First-principles data

monoclinic Al2NiB6 (C2/m)
functional: PBEsol
mean atomic volume: 8.2 Å3/atom

rhombohedral Mn2SeTe (R3m), AFM, alternating (10-10) planes
functional: PBE
remark: doubtful: it includes the strain energy of another functional's geometry
ΔE vs. FM start: -217.3 meV per Mn atom

Pt4Tl2Bi3I3, sheet
functional: PBE
remark: doubtful
electron affinity χ: 3.63 eV

trigonal Cd2BaP2 (P-3m1)
functional: PBEsol
calculated direct gap Eg,dir: 0.536 eV
measured: band gap 1.51 eV (extrapolated with Varshni's formula, for 0 K, by photoluminescence)

MgGeO3 (C2/m), +2% biaxial strain in the (001) plane
functional: PBEsol
mean atomic volume: 11.2 Å3/atom
measured: unstrained MgGeO3 (C2/c): volume 10.88 Å³/atom (293 K, diffraction)

tetragonal Al2PN (P-4m2)
functional: PBE
lowest Γ-point phonon frequency excluding acoustic modes (imaginary reported as negative): 211.6 cm-1

rhombohedral Al5P2As3 (R3m), biaxial ε∥ = +1%, (0001) plane
functional: PBE
lowest Γ-point phonon frequency excluding acoustic modes (imaginary reported as negative): 55.13 cm-1
one-third of the trace of the high-frequency dielectric tensor: 9.012
direction-averaged n(0): 3.002

MgO
functional: PBE+D3(BJ)
mean atomic volume: 9.3 Å3/atom
measured: volume 9.31 Å³/atom (296 K, diffraction)

marcasite-type RuSb2 (Pnnm), +2.4% biaxial strain in the (001) plane
functional: PBE
mean atomic volume: 22.6 Å3/atom
measured: unstrained RuSb2 (Pnnm): volume 21.05 Å³/atom (diffraction)

trigonal RuTiZrSr3O9 (P3m1)
functional: LDA+U
magnetic moment: 0.13 μB per atom

HfGeO4 (Cmmm)
functional: r2SCAN+D3(BJ)
mean atomic volume: 10.9 Å3/atom
measured: HfGeO4 (I41/a): volume 10.34 Å³/atom (diffraction)

trigonal GaInAs2 (P3m1), same cell size and shape as InGaSb2
functional: PET-MAD-S 1.6 (machine-learned potential)
remark: without LO-TO splitting
highest phonon wavenumber at q = 0 (without LO–TO splitting): 181 cm-1